First-principles data

| formula | space group | system | functional | remark | result | experiment |
|---|---|---|---|---|---|---|
| Mn5 Ni1 | P-62m, hexagonal | - | MEAM (force field) | without LO-TO splitting | highest phonon wavenumber at q = 0 (without LO–TO splitting) 239 cm⁻¹ | - |
| Ba2HgSOBr2 | Cm | - | SevenNet-0 (machine-learned potential) | - | Debye temperature from elastic constants 144.3 K | - |
| Ge2 La1 Pd1 Zn1 | I-4m2, tetragonal | (110) in-plane biaxial strain of +1% | HSE06 | - | electronic DOS in a window of about ±0.2 eV centered on the Fermi energy 0.188 states/eV per atom; strain energy 2.012 meV/atom; mean biaxial stress (tension positive) 1.716 GPa | - |
| clausthalite (lead monoselenide) | - | - | PBEsol | - | Voigt–Reuss–Hill shear modulus 30.18 GPa; Young's modulus E in the Hill approximation 76.26 GPa; elastic stiffness constant C11 138.6 GPa; elastic stiffness constant C12 11.30 GPa; elastic stiffness constant C44 17.36 GPa | shear modulus = 25.3 GPa (300 K, from measured sound speeds, ultrasonic pulse-echo), Young's modulus = 64.8 GPa, C11 = 123.7 GPa (300 K), C12 = 19.3 GPa (300 K), C44 = 15.91 GPa (298 K) |
| Ca3WO6 | P21/c | -1.2% biaxial strain in the (100) plane | PBEsol | - | average volume per atom 12.5 Å3/atom | unstrained Ca3WO6 (P21/c): volume = 12.91 Å³/atom (diffraction) |
| Heusler Co2MnGa | - | +1.6% [110] uniaxial strain, lateral dimensions fixed | LDA | - | electronic DOS in a window of about ±0.2 eV centered on the Fermi energy 0.610 states/eV per atom; ⟨vF⟩ 1.821 10⁵ m/s; DOS spin polarization near EF 74.07 %; highest spin magnetic moment among all atomic sites 2.610 Bohr magnetons | unstrained Co2MnGa (L21, Fm-3m): ordered moment = 3 μB (for Mn) |
| In2Ga2AsSb3 | P-4m2 | - | rev-vdW-DF2 | doubtful: the cell isn't fully relaxed | theoretical Eg 0.00 eV | - |
| kesterite Cu2ZnGeTe4 | - | - | BEEF-vdW | - | enthalpy of formation -0.19 eV/atom | - |
| VGaCo2 | P4/mmm | - | HSE06 | - | theoretical Eg 0.00 eV | - |
| Br1 F2 K3 | Immm, orthorhombic | - | LDA | doubtful | hole effective mass (harmonic mean over directions) 1.416 mₑ | - |
| Sr2IrSnN2 | Pmmm | - | SCAN+rVV10 | - | theoretical Eg 0.00 eV | - |
| Ge3 Ru4 Si1 Sr2 | Amm2, orthorhombic | - | r2SCAN | - | average volume per atom 19.0 Å3/atom | - |
| Ba2 Rh2 Zn1 | Immm, orthorhombic | - | r2SCAN | - | enthalpy of formation -0.32 eV/atom | - |
| xenon(II) fluoride (XeF2) | I4/mmm, tetragonal | under an applied pressure of 6 GPa | LDA | - | minimum optical phonon frequency ω_min at the Γ point (imaginary modes negative) 192.2 cm⁻¹ | - |
| 2H delafossite YCuO2 | - | - | PET-OMAD-S+D3(BJ) (machine-learned potential) | - | average volume per atom 14.8 Å3/atom | - |
| Al5 Co1 Cu1 | Cm, monoclinic | - | PBEsol | - | average volume per atom 14.0 Å3/atom | - |